Computed values

PBEsol gives GaBAs$_2$ in No. 115 a c$_{33}$ of 180.2 GPa, a c$_{44}$ of 80.74 GPa, a ν$_{VRH}$ of 0.216, an empirical-model Hv of 10.16 GPa, a longitudinal wave velocity of the polycrystalline aggregate of 5.886 km/s and a polycrystalline transverse sound velocity of 3.541 km/s.
GW (G0W0@PBE) gives YAlN2 in P3m1 a theoretical E$_g$ of 2.83 eV.
PBEsol gives Co$_5$Ge$_2$Si$_3$ in No. 123 ((001) in-plane biaxial strain of +2.25%) an atomic volume of 11.1 Å3/atom.
r2SCAN gives an atomically thin sheet of Ga$_2$SeS (remark: doubtful) an IP of 6.45 eV.
Stillinger-Weber (force field) predicts that Zn$_2$SSe in No. 115 ((110) in-plane biaxial strain of +0.8%) has a softest optical mode frequency at q = 0 (negative if unstable) of 138.4 cm-1.
rev-vdW-DF2 predicts that 1T-SnSe2 in P-3m1 (+3% biaxial strain in the (0001) plane, other dimensions held) (remark: without LO-TO splitting) has a highest optical phonon frequency at Γ of 215 cm-1.
rSCAN gives SnSi$_2$O$_6$ in No. 21 (in the GeSi$_2$O$_6$ lattice) an electron effective mass m* of 0.61 m_e.
optB86b-vdW predicts that MoTiS$_2$Se$_2$ in No. 156 (remark: doubtful) has an average DOS within approximately ±0.2 eV of the Fermi level of 0.207 states/eV per atom.
PBEsol gives a sheet of HfTiS2Se2 (+1.5% uniaxial strain along a shortest lattice vector) (remark: doubtful) an electron work function of 5.45 eV.
PBEsol predicts that TiTaMo in No. 74 (+5.4% shear deformation between [100] and [001]) has an average DOS within approximately ±0.2 eV of the Fermi level of 0.830 states/eV per atom, a ΔE vs. the undeformed cell of 7.370 meV per atom and a shearing stress (τ) of 2.693 GPa.
r2SCAN predicts that KAu$_3$S$_2$ in No. 12 has an electron effective mass m* of 0.38 m_e.
r2SCAN gives caesium bismuthide in No. 225 (in the Cs$_3$Sb lattice) an orientationally averaged effective hole mass (harmonic average) of 0.738 m_e.
PBEsol predicts that SrPbSiGeO$_6$ in No. 47 ((001) in-plane biaxial strain of -1.5%) has an atomic volume of 10.3 Å3/atom.
r2SCAN predicts that BaCaTi2O6 in Amm2 (-1.5% biaxial strain in the (001) plane) (remark: doubtful) has an orientationally averaged effective hole mass (harmonic average) of 1.296 m_e.
PBEsol gives NaYIr5Ag5 in Cmm2 (at 3 GPa) a longest Na–neighbour distance in the first coordination sphere of 2.939 Å and a relative volume change of -2.263 %.
PBEsol gives InAlO$_3$ in No. 194 a crystallographic density D$_x$ of 5.767 g/cm^3, an average nearest-neighbor distance ⟨d$_{NN}$⟩ of 1.940 Å, a unit-cell edge length a of 3.256 Å, a unit-cell parameter c of 11.91 Å and a ⟨d⟩ from the In site to its 6 NNs of 2.174 Å.
r2SCAN predicts that CoInFeO$_4$ in No. 74 has a maximum spin magnetic moment on a single atom of 4.110 Bohr magnetons.
LAK predicts that Re$_3$Fe$_3$Pt$_2$ in No. 38 has an average DOS within approximately ±0.2 eV of the Fermi level of 0.792 states/eV per atom, a spin polarisation of the electronic states near the Fermi level of -28.78 % and a maximum spin magnetic moment on a single atom of 2.851 Bohr magnetons.
Experimentally, unstrained AlP (F-43m) has a zone-centre TO phonon of 54.6 meV (300 K). PBE+D3(BJ) predicts that zinc-blende aluminium phosphide ((001)-plane biaxial strain: +1.6%, cell clamped out of plane) (remark: without LO-TO splitting) has a highest optical phonon frequency at Γ of 431 cm-1.
Measurements on RuAl (Pm-3m) find a volume of 13.39 Å³/atom (diffraction). LDA gives CsCl-type ruthenium aluminide an atomic volume of 12.9 Å3/atom.
PET-MAD-S 1.6+D3(BJ) (machine-learned potential) gives CsPbI3 in P4/mbm (-1% biaxial strain in the (001) plane) a ΔE vs. the undeformed cell of 1.047 meV per atom and an average in-plane stress (σ$_{xx}$ + σ$_{yy}$)/2 (tensile > 0) of -0.359 GPa.
PBE+U gives KFe$_3$F$_{10}$ in No. 28 a magnetic moment of 0.00 Bohr magnetons per atom.
PBEsol gives MgLa$_2$O$_4$ in No. 139 an electron effective mass m* of 0.55 m_e.
PET-OMAD-S (machine-learned potential) predicts that Sn$_2$PbSi in No. 160 has a c$_{44}$ of 16.69 GPa, a ν$_{VRH}$ of 0.306, a longitudinal wave velocity of the polycrystalline aggregate of 3.306 km/s, a polycrystalline transverse sound velocity of 1.748 km/s and a θ$_D$ from elastic constants of 182.9 K.